When unstrained CsO2 (I4/mmm) is measured, the volume is 24.55 Å³/atom (diffraction). At the DFT-LDA level, tetragonal caesium superoxide (under biaxial strain of -3.6% in the (001) plane) shows a volume of 19 Å^3/atom. According to GGA-PBE, rhombohedral Cr₃Mn₃O₈ [R-3m, rhombohedral] (remark: not the ground state) has a volume of 11 Å^3/atom. According to MACE-MPA-0 (machine-learned potential), orthorhombic AlGaInSb₃ [Imm2, orthorhombic] has a volume of 32 Å^3/atom. As measured, unstrained Na3PaF8 (tetragonal, I4/mmm) has a = 5.487, c = 10.89 Å. At the r²SCAN level, Na3PaF8 [I4/mmm] (-1.2% uniaxial strain along [001]) shows a lattice parameter a of 5.434 angstrom, a unit-cell parameter c of 10.69 angstrom, a density of 4.756 g cm⁻³, an avg. NN distance rNN of 2.252 angstrom, a shortest Pa nearest-neighbour distance of 2.206 angstrom and a maximum first-shell Pa–neighbour separation r_max of 2.206 angstrom. According to GGA-PBE, tetragonal CrN₃NbZr [I4mm, tetragonal] (under biaxial strain of -0.5% in the (001) plane) (remark: doubtful: differences from other cells or methods may come from unequal k-meshes, smearings or other settings) has a highest spin magnetic moment among all atomic sites of 2.152 Bohr magnetons. At the rev-vdW-DF2 level, Mo2SeTe3 [P3m1] (+0.8% uniaxial strain along [0001]) shows a lattice parameter a of 3.474 angstrom, a unit-cell parameter c of 13.90 angstrom, a density of 7.471 g cm⁻³, an avg. NN distance rNN of 2.672 angstrom, a shortest Se nearest-neighbour distance of 2.569 angstrom and a maximum first-shell Se–neighbour separation r_max of 2.569 angstrom. At the DFT-LDA level, rutile stannic oxide [P4₂/mnm, tetragonal] (uniaxial [001] strain of -3%) shows a lowest zone-centre optic mode frequency (negative when imaginary) of 79.20 cm^-1. Measurements on MgSiO3 (R-3) find a volume of 8.75 Å³/atom (diffraction). According to rigid-ion Morse (force field), akimotoite (magnesium metasilicate) has a volume of 9 Å^3/atom. At the SevenNet-l3i5+D3(BJ) (machine-learned potential) level, cubic BaO₆SnSrZr [F-43m, cubic] (under biaxial strain of +1.2% in the (001) plane) shows a volume of 15 Å^3/atom. According to revPBE, monoclinic CaLuScSe₂Te₂ [P2/m, monoclinic] has a hole effective mass (harmonic mean over directions) of 0.273 m_e. At the GGA-PBEsol level, Zn2GeSiN4 [P21] (+3% biaxial strain in the (001) plane) shows an effective mass of electrons of 0.24 m_e. According to HSE, a sheet of Hf2TiSnS8 has a conduction band minimum below the vacuum level of 5.5 eV. At the GGA-PBEsol level, orthorhombic titanium orthosilicate (TiSiO₄) [Cmmm, orthorhombic] (uniaxial [001] strain of -1%) shows a volume of 9 Å^3/atom. According to GGA-PBE, monoclinic CN₅NbTa₄W [Pm, monoclinic] (uniaxial [010] strain of +2.25%) has a DOS within ~0.4 eV of EF of 0.157 states/eV per atom, a strain energy per atom of 10.35 meV/atom and an axial stress under uniaxial loading (tensile positive) of 12.64 GPa. According to GGA-PBEsol, orthorhombic CoIrNiW [Pmmm, orthorhombic] (remark: without LO-TO splitting) has a highest optical phonon frequency at Γ of 246 cm^-1. When HfO2 (P21/c) is measured, the volume is 11.53 Å³/atom (diffraction). According to GGA-PBE, ferroelectric orthorhombic hafnium dioxide has a volume of 11 Å^3/atom. At the PET-OMat-S (machine-learned potential) level, monoclinic BaFe₄P₄Zr [C2/m, monoclinic] (under biaxial strain of +0.8% in the (100) plane) shows a volume of 15 Å^3/atom. Experiment gives unstrained GaInO3 (P63/mmc) a volume of 11.42 Å³/atom (diffraction). According to MACE-MPA-0+D3(BJ) (machine-learned potential), hexagonal GaInO₃ [P6₃/mmc, hexagonal] (uniaxial [0001] strain of +3%) has a volume of 12 Å^3/atom. According to GGA-PBE, Ag3Cu3Sn2 [Pm] (+1.5% biaxial strain in the (001) plane) has a DOS within ~0.2 eV of EF of 0.247 states/eV per atom. At the MS2 level, La2FeZrS6 [Fm-3m] shows a calculated minimum direct energy gap of 1.098 eV. According to GGA-PBE, hexagonal Hf₉Mn₄P [P6₃/mmc, hexagonal] has a highest spin magnetic moment among all atomic sites of 1.170 Bohr magnetons. According to GGA-PBEsol, Ag3Ni2In [P-6m2] (+2% biaxial strain in the (0001) plane) has a DOS within ~0.2 eV of EF of 0.608 states/eV per atom and an average in-plane stress (tensile positive) of 3.299 GPa. At the DFT-LDA level, monoclinic ordered Sn₀.₅Ge₀.₅ [C2/m, monoclinic] shows a lowest zone-centre optic mode frequency (negative when imaginary) of 46.74 cm^-1. According to DFT-LDA, monoclinic CoGe₂Ni₂PdSi₂ [Pm, monoclinic] (in the PtPdNi₂Si₂Ge₂ lattice) has a calculated band gap Eg of 0.0 eV.